{"formula": "ScInSi2O7", "sg": "C2", "xc": "LDA", "me* [m_e]": 0.54}
{"formula": "Cs2Sn2Br3I3", "sg": "Cmmm", "case": "-0.5% uniaxial strain along [100]", "xc": "r2SCAN", "cell volume per atom [Å3/atom]": 44}
{"formula": "CaSnZr2O6", "sg": "P4/mmm", "xc": "SevenNet-l3i5 (machine-learned potential)", "wavenumber of the lowest-lying optical phonon at the Brillouin zone centre (negative if imaginary) [cm⁻¹]": -179.4}
{"formula": "BaHf2O5", "sg": "C2/m", "case": "+1.5% uniaxial strain along [010]", "xc": "PBEsol", "longest Hf bond length in the first coordination shell [Å]": 2.327, "average Poisson strain [%]": -0.499}
{"formula": "WC-type NbN", "case": "-3% biaxial strain in the (0001) plane", "xc": "PBE", "cell volume per atom [Å3/atom]": 10, "observed": "unstrained NbN (P-6m2): volume 10.44 Å³/atom (diffraction)"}
{"formula": "CaHgIn10", "sg": "P6/mmm", "xc": "PBE", "cell volume per atom [Å3/atom]": 30}
{"formula": "TaMnPb2Si2", "sg": "C2/m", "xc": "PBEsol", "magnetic moment per atom [μB per atom]": 0.6}
{"formula": "CuTlO2", "sg": "R-3m", "xc": "HSE06", "theoretical electronic band gap [eV]": 0.0}
{"formula": "HfSSe", "case": "freestanding sheet, +0.75% biaxial strain in its plane", "xc": "LDA", "me* [m_e]": 0.35}
{"formula": "NaCuS", "sg": "P4/nmm", "case": "+2% biaxial strain in the (001) plane", "xc": "LDA", "mh* (harmonic average over directions) [m_e]": 0.297, "energy difference ΔE with respect to the unstrained lattice [meV/atom]": 3.820, "⟨σ∥⟩ (tension positive) [GPa]": 2.004}
{"formula": "ZrGeSi2O8", "sg": "C2/m", "case": "+0.8% biaxial strain in the (001) plane", "xc": "r2SCAN", "lattice parameter a [Å]": 8.842, "unit-cell parameter b [Å]": 5.853, "unit-cell parameter c [Å]": 4.391, "ρ_calc [g/cc]": 5.090, "mean distance to the closest neighbouring atom [Å]": 1.828, "minimum first-shell distance around Ge [Å]": 1.879}
{"formula": "BaSnGe3O9", "sg": "P-6c2", "case": "+2.4% biaxial strain in the (10-10) plane", "xc": "PBE+D3", "theoretical electronic band gap [eV]": 2.7}
{"formula": "CdCl2", "case": "freestanding sheet", "xc": "LDA", "EA [eV]": 3.7}
{"formula": "LiLaO2", "sg": "C2/m", "xc": "PBEsol", "remark": "doubtful", "mh* (harmonic average over directions) [m_e]": 1.491}
{"formula": "IrRh", "sg": "Pmm2", "xc": "RPBE", "cell volume per atom [Å3/atom]": 14}
{"formula": "Co3NiGeSi3", "sg": "R3", "case": "on the lattice of Co3PtGeSi3", "xc": "PBE", "N(E) within ~0.2 eV of EF [states/eV per atom]": 0.442}